{"formula": "Ti2Se", "sg": "P63/mmc", "case": "-2.4% biaxial strain in the (0001) plane", "xc": "PBEsol", "volume [Å³ per atom]": 16.4, "experiment": "unstrained Ti2Se (Pnnm): volume = 16.46 Å³/atom (diffraction)"}
{"formula": "BaScSiF", "sg": "P4/nmm, no. 129", "case": "-1.5% equibiaxial strain in (100)", "xc": "MACE-MPA-0 (machine-learned potential)", "volume [Å³ per atom]": 24.9}